Simulation summary

[r²SCAN] La2BiSbO8 (space group I-4) (remark: doubtful: the cell and its end members may not have kept one structure): ΔE_mix vs. I41/a LaBiO4 and I41/a LaSbO4 = 3.618 meV/atom
[GGA-PBEsol] WIr2Co (space group Ama2): lattice parameter a = 4.292 Å, lattice parameter b = 9.319 Å, lattice constant c = 5.362 Å, crystallographic density Dx = 19.43 g/cm^3, average nearest-neighbour interatomic distance = 2.606 Å, average distance between Ir and its 12 nearest neighbours = 2.671 Å
[HSE] Pt4Cu5Ge (space group P-1), (100) slab, 8.5 Å thick layer (remark: doubtful: it includes the strain energy of another functional's geometry): γ_surf = 1.67 J m-2
[HSE] MgSnPb3Se5 (space group Cm): crystallographic density Dx = 7.047 g/cm^3, average nearest-neighbour interatomic distance = 2.866 Å, lattice parameter a = 14.17 Å, lattice parameter b = 4.242 Å, lattice constant c = 10.45 Å, conventional unit cell angle β = 119.5 deg
[r²SCAN] K2CdSbH (space group P21/m), (010) slab, 4.8 Å thick layer: ionization potential = 3.14 eV
[HSE] LaNiO3 (space group R-3c), (11-20) slab, 8.1 Å thick layer: total magnetic moment per atom = 0.20 μB/atom
[GGA-PBEsol] Cd3Zn2SSe4 (space group Cm), neutral missing selenium atom (next to 3 Cd and 1 Zn), 30 atoms/cell: calculated widest DOS gap near the Fermi level EF = 0.877 eV, calculated HOMO-LUMO energy gap ΔEHL = 0.877 eV
[GGA-PBEsol] SrCaGa2 (space group Amm2), (010) surface, 4.1 Å film: γ_surf = 0.65 J m-2
[r²SCAN] B5P2AsSb2 (space group P1): bulk modulus = 134 GPa
[rev-vdW-DF2] Pt3Pd2 (space group I4/mmm), (110) surface, 3.9 Å film: work function Φ = 5.73 eV
[SG4] La2YSb2 (space group P4/mbm), tin at the antimony position, 1/16 substitution: electronic DOS in a window of about ±0.4 eV centered on the Fermi energy = 0.907 states/eV per atom
[DFT-LDA] NbMo2 (space group P-3m1) (remark: doubtful: it includes the strain energy of another functional's geometry): E_form = -0.08 eV/atom
[r²SCAN] Ba4HfSnRu2O12 (space group R-3m): mean atomic volume = 14.5 Å^3/atom
[r²SCAN] Heusler ScPd2Al (space group Fm-3m), (110) slab, 11.1 Å thick layer: γ_surf = 1.37 J m-2
[MACE-MPA-0 (machine-learned potential)] BaCuBiTe3 (space group P-1), titanium at the bismuth position, 1/6 substitution: energy of substitution = -0.98 eV
[PBEsol+DMFT] FeAl (space group Imma), (001) slab, 4.1 Å thick layer: calculated band gap Eg = 0.00 eV; vs experiment: bulk FeAl (Pm-3m): band gap 0 eV (metallic, no gap)
[PET-OMAD-S (machine-learned potential)] SrMoO4 (space group P21/c): mean atomic volume = 15.3 Å^3/atom; vs experiment: SrMoO4 (I41/a): volume 14.55 Å³/atom (diffraction)
[BEEF-vdW] La3RhNi2Sn3 (space group P-62m), (10-10) slab, 12.8 Å thick layer: work function Φ = 2.97 eV
[r2SCAN+rVV10] NiPtO3 (space group R-3), (11-20) surface, 10.3 Å film (remark: not the ground state; doubtful: the run may have ended in a false, metastable or unconverged electronic or spin state): total magnetic moment per atom = 0.40 μB/atom
[PET-OMat-S (machine-learned potential)] AuAg5 (space group P-62m): mean atomic volume = 17.9 Å^3/atom
[r2SCAN+D3(BJ)] Ga2SnI6 (space group R3), ultrathin sheet, 1-layer slab: harmonic mean of the directional hole effective masses = 1.836 m₀
[DFT-LDA] HfSSe (space group P3m1): calculated widest DOS gap near the Fermi level EF = 0.203 eV, calculated HOMO-LUMO energy gap ΔEHL = 0.203 eV
[HSE06+BSE] BeZnSe2 (space group Pmc21): refractive index at λ = 589 nm from the Bethe–Salpeter equation = 2.705
[r²SCAN] Ag3Cu2 (space group P4/mmm), (110) slab, 8.0 Å thick layer: electronic DOS in a window of about ±0.2 eV centered on the Fermi energy = 0.305 states/eV per atom
[HSE] W5Mo4 (space group I4/mmm), (100) slab, 14.1 Å thick layer (remark: doubtful: it includes the strain energy of another functional's geometry): γ_surf = 4.37 J m-2
[BEEF-vdW] Nb2Ir2In (space group P4/mbm): electronic DOS in a window of about ±0.2 eV centered on the Fermi energy = 0.559 states/eV per atom
[HSE] Hf3NbTi2C6 (space group C2/m), neutral hafnium-on-titanium antisite defect, 24 atoms/cell: electronic DOS in a window of about ±0.4 eV centered on the Fermi energy = 0.138 states/eV per atom
[r2SCAN+rVV10] Fe2P2O7 (space group P21/c), (010) slab, 9.8 Å thick layer: total magnetic moment per atom = 0.73 μB/atom
[GGA-PBEsol] NiAu4Sn10 (space group R-3m): mean atomic volume = 23.8 Å^3/atom
[r2SCAN+rVV10] Nb2Ru3Ni3Al4 (space group P1), neutral missing aluminum atom (next to 5 Al, 1 Nb, 4 Ni and 4 Ru), 36-atom simulation cell, with respect to the elemental phases: E_f = 2.90 eV
[GGA-PBEsol] LiTl2TiCl6 (space group R-3), (10-10) slab, 8.0 Å thick layer: total magnetic moment per atom = 0.10 μB/atom
[HSE] InGa3Sb4 (space group Pm), neutral missing gallium atom (site 2 of 3), 32 atoms/cell: calculated widest DOS gap near the Fermi level EF = 0.338 eV, calculated HOMO-LUMO energy gap ΔEHL = 0.000 eV; vs experiment: undoped Ga0.75In0.25Sb (alloy, F-43m): band gap 0.5 eV (polycrystal, 300 K, electrical and optical)